First-principles data

LDA gives a (111) thin film of Mg2Si (dimagnesium silicide) (about 15 Å thick, with Ca for the outermost Mg) a calculated minimum vertical band gap of 0.512 eV.

PBE0@PBE predicts that Cd3HgZnTe5 (space group Cm) has a calculated minimum vertical band gap of 1.857 eV.

HSE06@PBE gives K2NaAlAs2 (space group Ibam, No. 72) a calculated minimum vertical band gap of 1.886 eV.

HSE06@PBE gives GeSi3 (space group R3m) a calculated minimum vertical band gap of 1.790 eV.

HSE06@PBE predicts that Pb2SSe (space group R-3m) has a calculated minimum vertical band gap of 0.574 eV. In the lab, PbS0.5Se0.5 (alloy, Fm-3m) shows a band gap of 0.33 eV (300 K).

rVV10 predicts that YScInN3 (space group Imm2) has a calculated minimum vertical band gap of 1.536 eV.

LDA gives a (11-20) slab of In3P2As (space group P3m1, No. 156) (8.3 Å film) a calculated minimum vertical band gap of 1.079 eV.

HSE06@PBE gives the (11-20) surface of Na2Li2TeSe (space group R3m) (7.1 Å film) a calculated minimum vertical band gap of 2.952 eV.

HSEsol gives a (110) slab of tetragonal silver indium diselenide (6.6 Å film) a calculated minimum vertical band gap of 2.248 eV. Experimentally, bulk AgInSe2 (chalcopyrite, I-42d) has a band gap of 1.24 eV.

HSE06@PBE gives a freestanding sheet of AuAlSe2 (space group Pmn2_1, No. 31) (1 layer) a calculated minimum vertical band gap of 1.543 eV.

r²SCAN gives the (100) surface of Ga4AlSb5 (space group Imm2) (8.8 Å film) a calculated minimum vertical band gap of 0.887 eV. Experimentally, Al0.2Ga0.8Sb (alloy, F-43m) has a band gap of 0.94 eV (300 K, cast ingot, p-type 8.6e17 to 2.8e18 cm-3, optical).

PW91 gives a sheet of MoSeS (space group P-3m1) (4 layers) a calculated minimum vertical band gap of 1.618 eV.

HSE06@PBE gives MgZnHF3 (space group Cmcm, No. 63) a calculated minimum vertical band gap of 7.240 eV.

LAK predicts that a (110) thin film of KNaH2 (about 10 Å thick ({100} on the underlying cubic axes), with Tl for the outermost K) has a calculated minimum vertical band gap of 2.147 eV.

HSE06@PBE gives a (100) thin film of InGa2P2As (about 8 Å thick (on the ordered crystal's own axes)) a calculated minimum vertical band gap of 2.021 eV.

GGA-PBE predicts that the (11-20) surface of Ga2CS (space group R3m) (3.5 Å film) has a calculated minimum vertical band gap of 1.845 eV.

GGA-PBE gives Sr2MgWO6 (strontium magnesium tungstate) (space group I4/m, No. 87) a calculated minimum vertical band gap of 3.001 eV. In the lab, Sr2MgWO6 (I4/m) shows an optical gap of 3.6 eV (onset of absorption, approximate).

HSE03 gives CdHgSSe (space group R3m, No. 160) a calculated minimum vertical band gap of 0.597 eV.

HSE06@PBE predicts that a (010) slab of Ga3AlAs4 (space group Cm, No. 8) (6.1 Å film) has a calculated minimum vertical band gap of 1.222 eV. Measurements on Ga0.75Al0.25As (alloy, F-43m) find a band gap of 1.81 eV (film, 300 K, direct, reflectivity).

MS2 predicts that a freestanding sheet of Zn2PBr (space group P3m1, No. 156) (4 layers) (remark: doubtful: the gap is so narrow that the bands may be crossed or inverted) has a calculated minimum vertical band gap of 0.048 eV.

GGA-PBE predicts that a (010) slab of cotunnite-type barium difluoride (8.2 Å film) has a calculated minimum vertical band gap of 5.815 eV. In experiments on bulk BaF2 (Fm-3m), the smallest direct gap is 11.0 eV (far-UV reflectance).

HSE06@PBE gives a (110) slab of zinc blende gallium(III) arsenide (space group F-43m, No. 216) (4.1 Å film) a calculated minimum vertical band gap of 2.375 eV. When bulk GaAs (sphalerite, F-43m) is measured, the band gap is 1.43 eV (at Γ).

PBE+D3(BJ) gives SnSSe (space group C2/m, No. 12) a calculated minimum vertical band gap of 1.037 eV.

LDA predicts that a (100) slab of MgGeO3 (magnesium metagermanate) (space group C2/m, No. 12) (21.3 Å film) has a calculated minimum vertical band gap of 1.878 eV. Measurements on bulk MgGeO3 (Pbca) find an optical gap of 5.68 eV (polycrystal, 295 K, diffuse reflectance).

PBE0@PBE gives the (0001) surface of corundum-type In2O3 (space group R-3c) (7.4 Å film) a calculated minimum vertical band gap of 3.599 eV. Experiment gives bulk In2O3 (Ia-3) a band gap of 2.6 eV.

PBE0@PBE gives the (010) surface of Rb2S (space group Pnma) (10.1 Å film) a calculated minimum vertical band gap of 3.137 eV.

GGA-PBE predicts that a (11-20) slab of SnGe4SeTe4 (space group R3m, No. 160) (8.4 Å film) has a calculated minimum vertical band gap of 0.738 eV.

HSEsol gives a freestanding sheet of PtS2 (platinum(IV) sulfide) (space group P-3m1, No. 164) (1 layer) a calculated minimum vertical band gap of 2.825 eV.

HSE06@PBE predicts that hexagonal diamond (carbon) has a calculated minimum vertical band gap of 6.290 eV. When C (diamond, Fd-3m) is measured, the smallest direct gap is 7.3 eV (298 K).

HSE06@PBE gives a sheet of α-GeSe (space group Pnma) (4 layers) a calculated minimum vertical band gap of 1.351 eV. As measured, GeSe (Pnma) has a smallest direct gap of 1.52 eV (nanostructure, 4 layers, diffuse reflectance).

AM05 gives vacancy-ordered double perovskite cesium hexaiodostannate(IV) a calculated minimum vertical band gap of 0.178 eV.

HSE06@PBE gives a (001) slab of InCl (indium monochloride) (space group Cmcm, No. 63) (9.0 Å film) a calculated minimum vertical band gap of 2.664 eV.